DFT results

Within r2SCAN, Cu substituting for Mg (site 2 of 3) in Mg5ZnO6 (C2/m) (20% Cu) is found to have a computed maximum bandgap in the neighbourhood of the Fermi energy of 1.757 eV and a computed energy gap between occupied and unoccupied states of 0.309 eV.
Within PBE0+D3(BJ), KMgP (Cmme) ((110) biaxial strain ε∥ = -4.5%, ordered-cell indexing) is found to have a computed maximum bandgap in the neighbourhood of the Fermi energy of 3.436 eV and a computed energy gap between occupied and unoccupied states of 3.436 eV.
Within PET-MAD-S 1.6 (machine-learned potential), ZrTiN (Pmn2₁) (remark: without LO-TO splitting) is found to have a highest Γ-point phonon frequency of 574 cm^-1.
A (112̄0)-oriented surface of Tl₂ClBr (R3̄m) (9.1 Å slab) was studied in PBEsol, where its E_vac − E_CBM equals 2.7 eV.
Within HSE06, a (112̄0)-oriented surface of NaLi₅P₂ (P3m1) (4.3 Å slab) is found to have an E_vac − E_CBM of 2.0 eV.
A slab model of the (112̄0) surface of CdZn₃S₄ (roughly 8 angstroms thick, using the ordered phase's crystallographic axes, outermost sulfur atoms replaced by oxygen) was studied in PBE, where its ionization potential equals 6.0 eV.
Within r2SCAN, Cd₂SeTe (P3m1) is found to have an average volume per atom of 32 Å3/atom.
The (010) surface of Si2As2O (Cmc21) (6.3 Å film) was studied in MACE-MPA-0 (machine-learned potential), where its surface formation energy equals 0.2 J m⁻².
Within PBE, a (112̄0)-oriented surface of germanium monosulfide (GeS) (R3m) (11.3 Å slab) is found to have an E_vac − E_CBM of 4.1 eV. Measurements on GeS (Pnma) find an electron affinity of 4.11 eV (photoemission ionisation energy minus band gap).
Within vdW-DF-cx, a sheet of C (R-3m) (2 layers) is found to have a cleavage energy of 0.5 J m⁻².
Within PBEsol, a (110)-oriented surface of NiPdSi (F4̄3m) (3.9 Å slab) (remark: doubtful: it includes the strain energy of another functional's geometry) is found to have a surface formation energy of 1.6 J m⁻².
Ti3CoNi2GeSi2 (Pm) was studied in PBEsol, where its computed Eg equals 0.0 eV.